## Sn4Ge2S3Te3 (space group P2/m)
PET-MAD-S 1.6 (machine-learned potential) results
volume: 27.5 Å³/atom

## Ag2CuAlSe4 (space group I-4), uniaxially strained by +3.6% along [001]
DFT-PBEsol results
volume: 23.3 Å³/atom

## C12H8N2Te4 (space group P-1), P = 1 GPa
HSE06+D3(BJ) results
volume: 11.9 Å³/atom

## CSe2 (space group Pa-3), P = 1 GPa
DFT (LDA) results
volume: 24.0 Å³/atom

## CuAg5 (space group Cmmm), +1.5% equibiaxial strain in (001)
EAM (force field) results
volume: 16.3 Å³/atom

## C8H8ClNO6 (space group P-1), at 6 GPa
r2SCAN+D3(BJ) results
volume: 8.0 Å³/atom
measured: C8H8ClNO6 (P-1) at ambient pressure: volume 10.37 Å³/atom (223 K, diffraction)

## Cd2Hg2STe3 (space group P3m1), -0.5% equibiaxial strain in (0001)
Stillinger-Weber (force field) results
volume: 31.2 Å³/atom

## GaAl2C (space group P63/mmc)
MACE-MPA-0 (machine-learned potential) results
volume: 13.7 Å³/atom